First-principles data

Task: estimate the AM05 result for Cu3Sn (P6_3/mmc).
Answer: mean atomic volume 13.9 Å3/atom
As measured, Cu3Sn (Cmcm) has a volume of 14.28 Å³/atom (293 K, diffraction).

Task: estimate the DFT-LDA result for RbLiCl2 (P4/nmm).
Answer: mean atomic volume 23.6 Å3/atom

Task: estimate the HSE result for ZrHfAlC (P-3m1).
Answer: mean atomic volume 16.9 Å3/atom

Q: What does MACE-MPA-0 (machine-learned potential) give for Cs2TlTaSe4 (I-42m)?
A: The mean atomic volume is 38.0 Å3/atom.

Q: What does vdW-DF-C09 give for LiLa2AuO2Se2 (P-4m2) (+1.6% (001) biaxial strain)?
A: The mean atomic volume is 19.2 Å3/atom.

Q: What does B1WC give for Ba2ZnSeO6 (Fm-3m) (-1.2% (001) biaxial strain)?
A: The mean atomic volume is 12.2 Å3/atom.

Q: What does PET-MAD-S 1.6 (machine-learned potential) give for TiGe (Pnma)?
A: The mean atomic volume is 16.0 Å3/atom.

Q: What does MACE-MPA-0 (machine-learned potential) give for tetragonal zircon BiVO4 (-0.8% (001) biaxial strain)?
A: The mean atomic volume is 14.6 Å3/atom.
When unstrained BiVO4 (I41/amd) is measured, the volume is 14.63 Å³/atom (diffraction).

Task: estimate the GGA-PBEsol result for bct Si (I4/mmm) (at 6 GPa).
Answer: mean atomic volume 19.9 Å3/atom
Measurements on Si (Fd-3m) at ambient pressure find a volume of 20.02 Å³/atom (298 K, diffraction).

Task: estimate the GGA-PBEsol result for La4YSi2O12 (Cm).
Answer: mean atomic volume 13.7 Å3/atom

Q: What does GGA-PBEsol give for PbSnTe2 (R3m) (-1.2% uniaxial strain along [1-100])?
A: The mean atomic volume is 32.8 Å3/atom.

Q: What does HSE give for TiCuRhGa (F-43m)?
A: The mean atomic volume is 13.8 Å3/atom.

Q: What does r²SCAN give for BaAg2TiF8 (P2/m) (at 4 GPa)?
A: The mean atomic volume is 14.3 Å3/atom.

Task: estimate the HISS result for CsCl-type RhIn (+1.6% (110) biaxial strain).
Answer: mean atomic volume 16.4 Å3/atom
As measured, unstrained RhIn (Pm-3m) has a volume of 16.32 Å³/atom (diffraction).

Q: What does DFT-LDA give for WAs (P4/nmm)?
A: The mean atomic volume is 15.2 Å3/atom.

Q: What does WC give for ScVO4 (P2/c) (at 3 GPa)?
A: The mean atomic volume is 9.9 Å3/atom.
When ScVO4 (I41/amd) at ambient pressure is measured, the volume is 11.79 Å³/atom (296 K, diffraction).

Task: estimate the GGA-PBEsol result for PbGeSi4 (Cm) (remark: doubtful: it relaxed to a cell whose proportions differ from the given one's by over 8%).
Answer: mean atomic volume 23.1 Å3/atom

Q: What does r²SCAN+rVV10 give for RuCuAl (Fmmm)?
A: The mean atomic volume is 13.2 Å3/atom.

Task: estimate the rVV10 result for 3R-WS2 (R3m) (-1.6% uniaxial strain along [1-100]).
Answer: mean atomic volume 18.4 Å3/atom
In experiments on unstrained WS2 (R3m), the volume is 17.74 Å³/atom (diffraction).

Task: estimate the PET-OMat-S (machine-learned potential) result for Zr4Mo4Al3Ga (Amm2) (-2.4% (001) biaxial strain).
Answer: mean atomic volume 17.7 Å3/atom

Task: estimate the r²SCAN+SOC result for CaBiTe3 (C2/m).
Answer: mean atomic volume 41.4 Å3/atom

Q: What does WC give for ordered Sr0.5Ca0.5O (P4/mmm)?
A: The mean atomic volume is 15.4 Å3/atom.

Task: estimate the PET-OMat-S (machine-learned potential) result for In3Al4P4As3 (R3m).
Answer: mean atomic volume 24.3 Å3/atom

Task: estimate the r²SCAN+D3(BJ) result for GeH (R-3m).
Answer: mean atomic volume 16.4 Å3/atom

Task: estimate the rVV10 result for PbSO (P2_12_12).
Answer: mean atomic volume 22.0 Å3/atom

Q: What does rVV10 give for Hf3S2SeTe3 (R3)?
A: The mean atomic volume is 27.6 Å3/atom.

Task: estimate the PET-OMat-S (machine-learned potential) result for MgTi2O4 (Fd-3m) (+3% biaxial strain in the (110) plane).
Answer: mean atomic volume 11.5 Å3/atom

Task: estimate the GGA-PBEsol result for Pb2Te5 (C2/m).
Answer: mean atomic volume 34.1 Å3/atom

Task: estimate the HSE result for half-Heusler TiFeTe.
Answer: mean atomic volume 16.2 Å3/atom

Q: What does HSE give for ordered Sn0.4Si0.6 (Imm2) (at 3 GPa)?
A: The mean atomic volume is 24.5 Å3/atom.

Q: What does PET-MAD-S 1.6 (machine-learned potential) give for RbCs2K2F5 (C2/m)?
A: The mean atomic volume is 22.7 Å3/atom.

Task: estimate the vdW-DF2 result for La6InAgZn4 (I4/mmm).
Answer: mean atomic volume 30.2 Å3/atom